Simulation summary

trigonal VPd3Hg2S6 (space group P-3m1, trigonal) was studied in r²SCAN, where its density equals 7.05 g/cm³, its energy above competing phases equals 40 meV/atom, its cohesive energy equals 3.48 eV/atom and its states at Fermi level equals 0.25 per eV per atom.
orthorhombic Ba2SbAs (space group P212121, orthorhombic) was studied in r²SCAN, where its formation energy equals -1.2 eV per atom.
Within r²SCAN+rVV10, orthorhombic SnCsI2Br (space group Pnma, orthorhombic) is found to have a volume of 43 Å³ per atom.
Within r²SCAN, orthorhombic Li4Ga3H16B (space group Pmm2, orthorhombic) is found to have a volume of 11 Å³ per atom.
Within GGA-PBE, monoclinic tin sesquioxide (space group C2/m, monoclinic) is found to have a density of 4.73 g/cm³, an energy above competing phases of 18 meV/atom and a cohesive energy of 4.60 eV/atom.
La2BiH3 (space group P-3m1) was studied in r²SCAN, where its density equals 7.14 g/cm³, its energy above competing phases equals 32 meV/atom and its cohesive energy equals 3.72 eV/atom.
rhombohedral ReMgH9 (space group R3, rhombohedral) was studied in r²SCAN with spin-orbit coupling, where its valley splitting of the valence edge in r2SCAN equals 0.000 meV.
Within GGA-PBE, Tl2GeTe5 (space group I4/mcm) is found to have a formation energy of -0.1 eV per atom.
CuScHfS4 (space group P3m1) was studied in r²SCAN+rVV10, where its density equals 4.99 g/cm³, its energy above competing phases equals 76 meV/atom and its cohesive energy equals 5.49 eV/atom.
monoclinic FeCuCs3O4 (space group C2/c, monoclinic) was studied in r²SCAN, where its volume equals 21 Å³ per atom.
Within r²SCAN, hexagonal Be2Eu2AsP (space group P-6m2, hexagonal) is found to have a volume of 19 Å³ per atom.
L12 Pt3Sn (space group Pm-3m) was studied in GGA-PBE, where its shear modulus equals 57.4 GPa and its Young's modulus equals 157 GPa.
Within r²SCAN, tetragonal Ir3FeMn4H (space group P4/mmm, tetragonal) is found to have a largest atomic moment of 3.16 μB, a magnetisation of 0.24 T, a size of the spin polarisation at Fermi level of 1 % and a lead of parallel spins over the best other order of -186 meV per magnetic atom.
rhombohedral IrOs4 (space group R3m, rhombohedral) was studied in r²SCAN, where its formation energy equals 0.0 eV per atom.
Sc2MgSi2 (space group P4/mbm) was studied in r²SCAN, where its volume equals 19 Å³ per atom.
Within HSE, Sr3Nb2O8 (space group R-3m) is found to have a calculated least direct gap of 5.88 eV, a density of 4.67 g/cm³ and an energy above competing phases of 50 meV/atom.
triclinic NHCl4 (space group P-1, triclinic) was studied in r²SCAN+rVV10, where its formation energy equals 0.0 eV per atom.
Within r²SCAN, cubic PtFe7 (space group Im-3m, cubic) is found to have a volume of 12 Å³ per atom.
Cs2HgSn (space group P-4m2) was studied in r²SCAN, where its volume equals 51 Å³ per atom.
MgIn2Se4 (space group P21/m) was studied in r²SCAN+rVV10, where its formation energy equals -0.9 eV per atom.
tetragonal OsFeSr2O6 (space group P4/m, tetragonal) was studied in r²SCAN+U, where its formation energy equals -2.3 eV per atom.
Within r²SCAN, TiB2 (space group Cmmm) is found to have a volume of 8 Å³ per atom. Measurements on TiB2 (P6/mmm) find a volume of 8.55 Å³/atom (diffraction).
Within r²SCAN+rVV10, RbLiSb2O6 (space group P63/mcm) is found to have a formation energy of -1.9 eV per atom.
triclinic Nb2Cd3Cs2S9 (space group P1, triclinic) was studied in DD-r²SCANH with spin-orbit coupling, where its excess of the least direct gap over the band gap by DD-r2SCANH equals 0.02 eV.
Within r²SCAN, Pb2La2O7 (space group Imma) is found to have a density of 8.00 g/cm³, an energy above competing phases of 64 meV/atom and a cohesive energy of 5.30 eV/atom.
Within GGA-PBE, cubic Ni2Sc (space group Fd-3m, cubic) is found to have a density of 6.52 g/cm³, a cohesive energy of 5.07 eV/atom and a states at Fermi level of 0.70 per eV per atom.
Within r²SCAN, LuSc3FeCo3 (space group R-3m) is found to have a volume of 16 Å³ per atom.
Within r²SCAN+rVV10, orthorhombic rubidium telluride (space group Fddd, orthorhombic) is found to have a magnetic moment of 0.0 μB per atom.
Within r²SCAN+U, Cs2MnI6 (space group Fm-3m) is found to have a volume of 43 Å³ per atom.
KTcAuH9 (space group Imm2) was studied in r²SCAN, where its magnetic moment equals 0.0 μB per atom.
Within r²SCAN, B8 aluminum phosphide is found to have a magnetic moment of 0.0 μB per atom.
Within r²SCAN, rhombohedral Ti3NH4 (space group R-3m, rhombohedral) is found to have a formation energy of -0.9 eV per atom.